crystal & symmetry & case & method & remark & mean atomic volume [Å3/atom] & lab value \\
\hline
tantalum diselenide & R3m & pressure: 6 GPa & DFT-LDA & - & 18.9 & TaSe2 (P63/mmc) at ambient pressure: volume 21.58 Å³/atom (diffraction) \\
PbTe & Pm-3m & at 3 GPa & PET-MAD-S 1.6 (machine-learned potential) & - & 29.7 & PbTe (Fm-3m) at ambient pressure: volume 33.90 Å³/atom (diffraction) \\
Hg2MgS3 & Cc & uniaxial strain ∥ [010]: +2.4% & HSE06 hybrid DFT & - & 25.0 & - \\
ordered Cd0.75Hg0.25Te & Fmm2 & uniaxial strain ∥ [110]: +1.5% & DFT (PBEsol) & doubtful: it relaxed to a cell whose proportions differ from the given one's by over 8% & 34.5 & - \\
C4H6Cl10Si4 & P-1 & - & r2SCAN+D3(BJ) & - & 18.6 & volume 18.94 Å³/atom (293 K, diffraction) \\
BiSn2Ag12As & I4/mmm & - & MACE-MPA-0 (machine-learned potential) & - & 19.7 & - \\
SnMgSe2 & P-6m2 & - & DFT (PBEsol) & - & 28.8 & - \\
AlHg2AuS4 & I-42m & - & DFT (PBEsol) & - & 22.9 & - \\
WAs & P63/mmc & - & DFT (PBEsol) & - & 15.6 & - \\
Al3NiPdPtZr3 & P-62c & - & r2SCAN meta-GGA & - & 17.1 & - \\
Au2CuSb4 & R-3m & - & BEEF-vdW & - & 24.5 & - \\
C20Br14N4 & P-1 & pressure: 3 GPa & rVV10 & - & 16.6 & - \\